According to diffusion Monte Carlo on cohesion (with LDA's fixed nodes, against r²SCAN+rVV10), BeSiP2 (I-42d) has a DMC correction to E$_{coh}$ of -0.22 eV atom⁻¹.

At the a photovoltaic cell's simulation (drift-diffusion, with HSE06's gap and AMSET on r²SCAN's bands) level, Rb$_{2}$SiS$_{3}$ (#12) shows an optical-to-electrical conversion efficiency under 520 nm laser irradiation of 0.00 %.

At the r2SCAN meta-GGA level, the (201) Li$_{2}$NiGe$_{2}$ surface (#127) (nonmagnetic calculation) shows a surface energy per unit area of 0.76 J/m^2.

At the the RPA on formation and cohesion (on r²SCAN's orbitals) level, P2-sodium cobalt oxide (remark: from ferromagnetic hcp Co) shows a formation energy in the random phase approximation of -1.531 eV atom⁻¹.

At the r2SCAN meta-GGA level, Bi$_{2}$FeO$_{6}$ (#5) shows a mass density of 8.10 g/cm3 and an atomisation energy per atom of 4.12 eV atom⁻¹.

At the r²SCAN+rVV10 level, Tl2SnAs2Se6 (P-3) shows a magnetic moment per atom of 0.00 μB per atom.

According to r2SCAN meta-GGA, Nd$_{5}$Hf$_{3}$N$_{8}$ (#166) has a mass density of 9.70 g/cm3, an energy relative to the most stable decomposition products of 41 meV/atom and a Fermi-level density of states of 0.22 per eV per atom.

At the DFT (PBEsol) level, Cr$_{2}$Ir$_{2}$C (#166) shows a formation energy from the elements of -0.21 eV atom⁻¹.

According to diffusion Monte Carlo on cohesion (with LDA's fixed nodes, against r²SCAN), Sr$_{3}$Sc$_{4}$O$_{9}$ (#146) has a DMC correction to E$_{coh}$ of -0.10 eV atom⁻¹.

According to r2SCAN meta-GGA, L10 iron platinum (#123) has an atomic volume of 13.9 Å³/atom. When it is measured, the volume is 13.70 Å³/atom (diffraction).

According to r2SCAN meta-GGA, Ti2Ni-type Hf$_{2}$Rh has a compression modulus of 152 GPa.

At the r2SCAN meta-GGA level, PtAg$_{2}$ (#164) shows a magnetic moment per atom of 0.00 μB per atom.